Q: What does r²SCAN+D4 give for Mg$_{2}$Zn$_{5}$O$_{7}$ (Imm2)?
A: The calculated width of the largest electronic gap close to E$_{F}$ is 1.633 eV and the calculated gap between the highest occupied and lowest unoccupied levels is 1.633 eV.

Q: What does HSE06 give for Rb$_{2}$Pt$_{3}$Se$_{4}$ (Fmmm)?
A: The calculated width of the largest electronic gap close to E$_{F}$ is 1.971 eV and the calculated gap between the highest occupied and lowest unoccupied levels is 1.971 eV.

Q: What does PBEsol give for a Vac$_{La}^{0}$ center (site 1 of 2) in La$_{5}$GaTe$_{8}$ (I$\bar{4}$) (28-atom cell)?
A: The calculated width of the largest electronic gap close to E$_{F}$ is 0.562 eV and the calculated gap between the highest occupied and lowest unoccupied levels is 0.000 eV.

Task: estimate the B1WC result for a Vac$_{O}^{0}$ center (site 3 of 3) in CdZn$_{5}$O$_{6}$ (P31m) (36-atom cell).
Answer: calculated width of the largest electronic gap close to E$_{F}$ 2.294 eV and calculated gap between the highest occupied and lowest unoccupied levels 2.294 eV

Task: estimate the DD-RSH-CAM result for PbFCl-type ZrOS.
Answer: calculated width of the largest electronic gap close to E$_{F}$ 1.702 eV and calculated gap between the highest occupied and lowest unoccupied levels 1.702 eV

Q: What does mBEEF give for LiMnPO$_{5}$ (P$\bar{1}$)?
A: The calculated width of the largest electronic gap close to E$_{F}$ is 1.485 eV and the calculated gap between the highest occupied and lowest unoccupied levels is 1.485 eV.

Q: What does HSE06 give for an O$_{Br}$ center in a sheet of ScBr$_{3}$ (1 in 24)?
A: The calculated width of the largest electronic gap close to E$_{F}$ is 4.305 eV and the calculated gap between the highest occupied and lowest unoccupied levels is 0.000 eV.

Q: What does HSE06 give for NaAu3HfTe4 (P-43m)?
A: The calculated width of the largest electronic gap close to E$_{F}$ is 1.418 eV and the calculated gap between the highest occupied and lowest unoccupied levels is 1.418 eV.

Task: estimate the HSE12 result for a 2D slab of LaOAt.
Answer: calculated width of the largest electronic gap close to E$_{F}$ 4.758 eV and calculated gap between the highest occupied and lowest unoccupied levels 4.758 eV

Task: estimate the optB88-vdW result for a Mo$_{Hf}$ center in c-Hf$_{3}$N$_{4}$ (1 in 12).
Answer: calculated width of the largest electronic gap close to E$_{F}$ 0.430 eV and calculated gap between the highest occupied and lowest unoccupied levels 0.000 eV
As measured, undoped Hf3N4 (cubic Th3P4 type, I-43d) has a band gap of 1.8 eV (nearly direct; spectroscopy combined with theory, soft X-ray spectroscopy).

Task: estimate the DD-r²SCANH result for a B$_{Si}$ center in zircon (ZrSiO$_{4}$) (1 in 8).
Answer: calculated width of the largest electronic gap close to E$_{F}$ 5.251 eV, calculated gap between the highest occupied and lowest unoccupied levels 2.031 eV, total spin moment m$_{s}$ of the cell 1 μ_B and highest spin moment of any atom 0.211 μ_B
In experiments on undoped ZrSiO4 (I41/amd), the band gap is 7.1 eV (estimate from synchrotron-excited luminescence spectra).

Q: What does HSE06 give for SnSi9 (I-4)?
A: The calculated width of the largest electronic gap close to E$_{F}$ is 1.146 eV and the calculated gap between the highest occupied and lowest unoccupied levels is 1.146 eV.